Calculated properties

Crystal & Symmetry & System & Theory & Computed band gap [eV] & experiment \\
\hline
orthorhombic barium metatitanate & - & +2% uniaxial strain parallel to [010] & GW (G0W0@PBE) & 4.26 & unstrained BaTiO3 (tetragonal, P4mm): band gap = 3.26 eV (298 K) \\
PtPdHg$_2$ & No. 12 & - & r²SCAN & 0.00 & - \\
rock-salt CaSe & Fm-3m & - & GLLB-SC & 4.19 & band gap = 3.85 eV (NaCl structure, 2 K, indirect, X-Gamma) \\
corundum-type gallium sesquioxide & - & under 15 GPa pressure & rSCAN & 4.07 & Ga2O3 (α, corundum, R-3c) at ambient pressure: band gap = 5.1 eV \\
InGaN$_2$ & No. 156 & in the InAlN$_2$ lattice & DFT-LDA & 0.47 & In0.5Ga0.5N (alloy, wurtzite, P63mc): band gap = 1.75 eV (film, 295 K, optical absorption) \\
YSc$_3$Al$_3$N$_7$ & No. 160 & +3.6% equibiaxial strain in (0001) & WC & 0.30 & - \\
CdAl$_2$S$_4$ (cadmium aluminum sulfide) & No. 227 & in the ZnAl$_2$S$_4$ lattice & HSE06@PBE & 3.54 & unstrained CdAl2S4 (tetragonal, I-4): band gap = 4.2 eV (approximate) \\
CdSnO$_2$ & No. 99 & in the MgSnO$_2$ lattice & HSE06@PBE & 1.09 & - \\
Na$_2$TaNbO$_6$ & No. 25 & - & WC & 1.95 & - \\
LaScCr2O6 & R3 & at 5 GPa & GGA-PBE & 1.52 & - \\
LiAlTi$_2$O$_6$ & No. 25 & under 3 GPa pressure & GGA-PBE & 2.74 & - \\
MgO (magnesium monoxide) & No. 225 & - & r²SCAN & 5.69 & band gap = 7.7 eV (rock salt) \\
TlGaAl$_2$Sb$_4$ & No. 115 & - & HSE & 0.41 & - \\
cubic strontium zirconium trioxide & - & - & RPBE & 3.23 & - \\
rhombohedral aluminium trifluoride & - & - & GLLB-SC & 13.16 & band gap = 11.0 eV (approximate value) \\
SnGeSb$_4$Se$_8$ & No. 8 & - & DFT-LDA & 0.17 & - \\
Al$_3$P$_2$As & No. 156 & +0.8% equibiaxial strain in (0001) & PBE0@PBE & 2.77 & - \\
RbO3Br & R3m & on the lattice of CsO3Br & HSE & 5.46 & - \\
HgCd$_2$S$_2$Se & No. 156 & under biaxial strain of -2.4% in the (0001) plane, other dimensions fixed & HSE & 1.24 & - \\
SnGe$_2$Te$_3$ & No. 8 & -3% equibiaxial strain in (100) & r²SCAN & 0.19 & - \\
SnGeSi$_2$O$_8$ & No. 10 & - & GW (G0W0@PBEsol) & 4.23 & - \\
CaAl2SnO6 & R32 & at 5 GPa & revPBE+D3(BJ) & 1.34 & - \\
Ba2TiNbO6 & P4/mmm & -1% biaxial strain in the (001) plane & DFT-LDA & 0.00 & - \\
Cd2LaSbO6 & R-3 & - & GGA-PBEsol & 1.86 & - \\